DFT results

We ran PBEsol on InAgAu (space group F4̄3m, cubic) and found that its Debye temperature from elastic wave velocities is 48.34 K.

When 2H-SnS₂ (external pressure of 4.5 GPa) is calculated with PET-OMat-S+D3(BJ) (machine-learned potential) (remark: without LO-TO splitting), the top zone-centre optical mode is 339 cm-1. In experiments on SnS2 (P-3m1) at ambient pressure, the highest zone-centre phonon is 339 cm⁻¹ (single crystal, room-temperature far-infrared reflectivity).

When hexagonal La2O2S (space group P-3m1) is calculated with PBE+D3(BJ) (remark: doubtful), the me* is 1.01 m0.

We ran LDA on Ti2TaC2N (space group P-3m1) (on the lattice of Hf2TaC2N) and found that its theoretical energy band gap is 0.00 eV.

We ran rSCAN on BiInAu (space group P4/nmm, tetragonal) (fixed AuInSb cell) and found that its DOS within ~0.2 eV of EF is 0.365 states/eV per atom.

We ran PBE on BiMg₃Sb (space group C2/m, monoclinic) and found that its mixing energy relative to Mg₃Sb₂ and Mg₃Bi₂ in the P3̄m1 structure is 3.516 meV atom⁻¹.

When Au₇Nb (space group Im3̄m, cubic) is calculated with LDA (remark: doubtful), the DOS within ~0.4 eV of EF is 0.980 states/eV per atom.

We ran PBEsol on Li2AlZn (space group Pmma) (2 + 2 superlattice) and found that its ΔHf is -0.22 eV atom⁻¹.

We ran PBEsol on SnCa (space group Cmcm, orthorhombic) and found that its volume per atom is 29.3 A^3/atom.

When CoSn (space group Pm-3m) is calculated with LDA (remark: doubtful), the mean Fermi velocity ⟨vF⟩ is 2.498 10⁵ m/s.

When In2AlN3 (space group P-3m1) (+1.2% uniaxial strain along [0001]) is calculated with revPBE (remark: doubtful), the mh* (harmonic average over directions) is 0.685 m0.

We ran PBE on Mg₃NF₃ (space group Pm3̄m, cubic) (under biaxial strain of +2.4% in the (111) plane, other dimensions fixed) (remark: without LO-TO splitting) and found that its top zone-centre optical mode is 534 cm-1.